Within HSE12s, TaAuAl in P4/nmm is found to have a density of states within about 0.2 eV of the Fermi level of 0.374 states/eV per atom.
The (11$\bar{2}$0) facet of TaMoN$_{2}$ in P$\bar{3}$m1, trigonal (8.6 Å film) was studied in mBEEF, where its density of states within about 0.2 eV of the Fermi level equals 0.450 states/eV per atom.
The (11$\bar{2}$0) facet of Hf$_{4}$GaAsN$_{2}$ in P$\bar{6}$m2, hexagonal (6.6 Å film) was studied in r2SCAN, where its density of states within about 0.2 eV of the Fermi level equals 0.515 states/eV per atom.
Within r²SCAN+D3(BJ)-ATM, the (100) facet of MgCu$_{5}$ in C2/m, monoclinic (3.9 Å film) is found to have a density of states within about 0.2 eV of the Fermi level of 0.314 states/eV per atom.
Within HSE06, Fe$_{3}$Ge in Fm$\bar{3}$m, cubic is found to have a density of states within about 0.2 eV of the Fermi level of 0.711 states/eV per atom, a spin polarisation near the Fermi level of -68.99 % and a largest spin moment on one atom of 2.916 μB. Measurements on Fe3Ge (Pm-3m) find an ordered moment of 2.2 μB (for Fe, by magnetisation measurements).
The (100) facet of LaIrSbO in P4/nmm, tetragonal (10.5 Å film) was studied in r2SCAN, where its density of states within about 0.2 eV of the Fermi level equals 0.279 states/eV per atom.
Within EV93, the (010) facet of Cr$_{5}$Fe$_{3}$ in Cmmm, orthorhombic (9.9 Å film) (remark: doubtful) is found to have a density of states within about 0.2 eV of the Fermi level of 0.889 states/eV per atom, a spin polarisation near the Fermi level of -12.58 % and a largest spin moment on one atom of 2.534 μB.
Within r2SCAN, the (100) facet of Pt$_{4}$ZnAl$_{3}$ in I4/mmm, tetragonal (4.0 Å film) (remark: doubtful) is found to have a density of states within about 0.2 eV of the Fermi level of 0.449 states/eV per atom.